GeSb2S4 (space group R3m) by DFT-LDA (remark: doubtful: it includes the strain energy of another functional's geometry) → enthalpy of formation -0.37 eV/atom
CuLaO4Sr (space group Cmmm, no. 65), (001)-plane biaxial strain: -1.6% by DFT (PBEsol) (remark: doubtful) → mean in-plane normal stress in the tension-positive convention -4.003 GPa
Ag3Au2In5Sn2 (space group Cm, no. 8) by DFT (PBEsol) → shortest bond length from Sn to its first coordination sphere 2.878 Å, longest Sn bond length in the first coordination shell 3.512 Å
Ca6O8Sn (space group Fm-3m, no. 225) by DFT (PBEsol) (remark: without LO-TO splitting) → highest-frequency Γ mode without LO–TO splitting 522 cm-1
NaSSeTi (space group Pmm2, no. 25) by DFT-LDA → mean density of states in a window of roughly ±0.2 eV centred on EF 0.811 states/eV per atom, Fermi velocity averaged over the Fermi surface 1.533 10⁵ m/s, near-EF spin polarization 46.21 %, maximum local spin moment 0.630 μB
WZ AsGa, -0.75% [0001] uniaxial strain by PW91 (remark: without LO-TO splitting) → highest-frequency Γ mode without LO–TO splitting 256 cm-1 [measured: AsGa (P63mc): highest zone-centre phonon 267 cm⁻¹ (nanostructure, Raman scattering at room temperature)]
Pd5NiTe6 (space group P-3m1), -0.75% uniaxial strain along [0001] by DFT (PBE) → unit-cell parameter a 4.193 Å, c 16.87 Å, D_calc 8.768 g/cc, avg. NN distance rNN 2.767 Å, shortest bond length from Ni to its first coordination sphere 2.699 Å, longest Ni bond length in the first coordination shell 2.724 Å
GeSiN2O (space group P21), +2% uniaxial strain along [010], other dimensions held by HSE06@PBE → computed smallest direct gap 5.106 eV
α-BeCl2 (space group Ibam, no. 72) by PET-OMAD-S+D3(BJ) (machine-learned potential) → atomic volume 20.7 A^3/atom [measured: volume 22.58 Å³/atom (diffraction)]
CdCu2O4Sn (space group P-3m1, no. 164), uniaxial ε_[1-100] = -3%, ε⊥ = 0 by DFT (PBEsol) (remark: doubtful) → magnetization M 0.07 μ_B/atom
Ge3Mo2Si5W2 (space group Pm, no. 6) by r2SCAN meta-GGA → atomic volume 14.0 A^3/atom
MgZn3O4 (space group Amm2), -3.6% biaxial strain in the (010) plane, other dimensions held by PBE+D3(BJ) → electron effective mass 0.25 m0
GeO6Si2 (space group C222, no. 21), under 10 GPa pressure by DFT-LDA → computed smallest direct gap 4.698 eV
Ir2RuSi6 (space group I4/mmm, no. 139) by DFT-LDA (remark: doubtful: it includes the strain energy of another functional's geometry) → enthalpy of formation -0.46 eV/atom
Ni2Fe2N (space group P4/mmm) by DFT (PBE) → magnetization M 1.19 μ_B/atom
Li2SnWO6 (space group R3) by DFT (PBE) → enthalpy of formation -1.99 eV/atom